First-principles data

When bromopyromorphite (Pb5(PO4)3Br) is calculated with HSE, the theoretical band gap is 4.4 eV.
When ZnIn3AsTe4 (P1) is calculated with HSE, the theoretical band gap is 1.5 eV.
We ran r2SCAN+rVV10 on V2O5 (divanadium pentoxide) (C2/m) and found that its theoretical band gap is 1.9 eV. As measured, V2O5 (orthorhombic Pmmn) has an optical gap of 2.08 eV (powder, 300 K, UV-vis diffuse reflectance).
We ran HSE on SrCu2O3 (Cmmm) and found that its theoretical band gap is 3.2 eV.
When RbSnO(AsO4) (Pna21) is calculated with HSE, the theoretical band gap is 4.2 eV.
When Rb2CaUTe4 (P2/m) is calculated with HSE, the theoretical band gap is 1.8 eV.
We ran r²SCAN on Sr2PtIn (Amm2) and found that its theoretical band gap is 0.0 eV.
When Ag4CdSi2S7 (Cc) is calculated with HSE, the theoretical band gap is 2.4 eV.
We ran HSE on Y6PdS4 (Cmcm) and found that its theoretical band gap is 0.0 eV.
We ran r²SCAN on ordered Ba0.75Ca0.25F2 (I4/mmm) and found that its theoretical band gap is 7.1 eV.
When SrCaCdF6 (P-31c) is calculated with HSE, the theoretical band gap is 7.2 eV.
When TiV5Ga2 (P-4m2) is calculated with r²SCAN, the theoretical band gap is 0.0 eV.
When K2NaInAs2 (Ibam) is calculated with HSE, the theoretical band gap is 1.4 eV.
We ran HSE on In3SiF7 (Cm) and found that its theoretical band gap is 2.6 eV.
When Al2O3 (aluminum(III) oxide) (C2/m) is calculated with HSE, the theoretical band gap is 6.6 eV. In the lab, Al2O3 (C2/m) shows a band gap of 7.4 eV (θ).
We ran r2SCAN+U on Tl2InMoF6 (Pmmn) and found that its theoretical band gap is 2.7 eV.
We ran HSE on K2RuCl6 (dipotassium hexachlororuthenate) (C2/m) and found that its theoretical band gap is 1.8 eV.
We ran r²SCAN on YCu4Al8Si (I4/mmm) and found that its theoretical band gap is 0.0 eV.
We ran HSE on Ba2LaTi3O9 (Cmmm) and found that its theoretical band gap is 0.0 eV.
When CsIn2Sn2Cl7 (Imm2) is calculated with HSE, the theoretical band gap is 2.2 eV.
When Rb3LaSm2Te6 (C2/m) is calculated with r2SCAN+rVV10 (remark: 4f levels left out), the theoretical band gap is 1.7 eV.
We ran HSE on ordered Hg0.5Cd0.25Zn0.25S (I-42m) and found that its theoretical band gap is 1.4 eV.
We ran HSE on C4H9NO3 (P212121) and found that its theoretical band gap is 7.0 eV.
When K2NaRhCl6 (P-3m1) is calculated with HSE, the theoretical band gap is 3.4 eV.